First-principles data

trilithium arsenide (Li₃As) [Fm3̄m] | PBEsol | density 2.780 g/cm³ | mean distance to the nearest neighbour 2.648 Å | lattice constant a 6.116 Å | mean distance from the As site to its 8 nearest neighbours 2.648 Å; vs experiment: a = 6.214 Å (powder X-ray diffraction); Li3As (hexagonal, P63/mmc): density = 2.42 g/cm³ (calculated density)
YPtMg [P-62m] | r2SCAN | density 8.046 g/cm³ | mean distance to the nearest neighbour 2.839 Å | lattice constant a 7.330 Å | lattice constant c 4.102 Å | mean distance from the Mg site to its 4 nearest neighbours 2.775 Å; vs experiment: a = 7.306, c = 4.076 Å (Guinier powder X-ray diffraction)
CoTi [P4/nmm] | PBEsol | density 6.831 g/cm³ | mean distance to the nearest neighbour 2.444 Å | lattice constant a 3.005 Å | lattice constant c 5.749 Å | mean distance from the Co site to its 9 nearest neighbours 2.547 Å
AlPdYZn [F4̄3m] | PBE | density 6.529 g/cm³ | mean distance to the nearest neighbour 2.875 Å | lattice constant a 6.640 Å | mean distance from the Y site to its 8 nearest neighbours 2.875 Å
MnCrO3 [R3] | PBE | density 5.224 g/cm³ | mean distance to the nearest neighbour 1.952 Å | lattice constant a 5.019 Å | lattice constant c 13.54 Å | mean distance from the Mn site to its 6 nearest neighbours 2.021 Å
AlInS₃ [Cm] | r2SCAN | density 3.749 g/cm³ | mean distance to the nearest neighbour 2.374 Å | lattice constant a 15.83 Å | lattice constant b 3.757 Å | lattice constant c 7.223 Å | β of the conventional cell 100.9 °
AgNi₂Sn [Pmm2] | PBEsol | density 10.01 g/cm³ | mean distance to the nearest neighbour 2.647 Å | lattice constant a 4.343 Å | lattice constant b 5.388 Å | lattice constant c 4.877 Å | mean distance from the Ni site to its 12 nearest neighbours 2.717 Å
TiSi2O6 [C222] | PBE | density 2.308 g/cm³ | mean distance to the nearest neighbour 1.650 Å | lattice constant a 5.179 Å | lattice constant b 9.491 Å | lattice constant c 5.856 Å | mean distance from the Ti site to its 4 nearest neighbours 1.814 Å
B2 CuZn | PBEsol | density 8.670 g/cm³ | mean distance to the nearest neighbour 2.522 Å | lattice constant a 2.912 Å | mean distance from the Zn site to its 8 nearest neighbours 2.522 Å; vs experiment: density = 8.32 g/cm³ (zhanghengite, calculated from X-ray cell), a = 2.95 Å (β' (β-brass), CsCl type, 298 K)
MoSi₂Ti [P6̄m2] | PBE | density 5.541 g/cm³ | mean distance to the nearest neighbour 2.588 Å | lattice constant a 2.962 Å | lattice constant c 7.887 Å | mean distance from the Mo site to its 6 nearest neighbours 2.565 Å
MnPd₄ [I4/mmm] | PBE | density 10.51 g/cm³ | mean distance to the nearest neighbour 2.717 Å | lattice constant a 2.839 Å | lattice constant c 18.84 Å | mean distance from the Pd site to its 12 nearest neighbours 2.796 Å
O₄TaTi [I4₁md] | r2SCAN | density 7.121 g/cm³ | mean distance to the nearest neighbour 1.975 Å | lattice constant a 6.675 Å | lattice constant c 6.131 Å | mean distance from the Ti site to its 6 nearest neighbours 2.051 Å
N₂WZr [R3̄m] | PBE | density 11.34 g/cm³ | mean distance to the nearest neighbour 2.215 Å | lattice constant a 3.181 Å | lattice constant c 15.20 Å | mean distance from the W site to its 6 nearest neighbours 2.198 Å
CaPb2AsBi [P3m1] | PBEsol | density 7.773 g/cm³ | mean distance to the nearest neighbour 3.059 Å | lattice constant a 5.082 Å | lattice constant c 7.054 Å | mean distance from the Pb site to its first shell of neighbours 3.240 Å
ordered K₀.₅Li₀.₅Ta₀.₅Nb₀.₅O₃ [R3] | PBE | density 5.312 g/cm³ | mean distance to the nearest neighbour 1.999 Å | lattice constant a 5.639 Å | lattice constant c 14.16 Å | mean distance from the K site to its 6 nearest neighbours 2.782 Å
HfO₆Pb₂Sn [P4mm], P4mm site ordering, fraction of unlike pairs = 67% | r2SCAN | density 9.622 g/cm³ | mean distance to the nearest neighbour 2.143 Å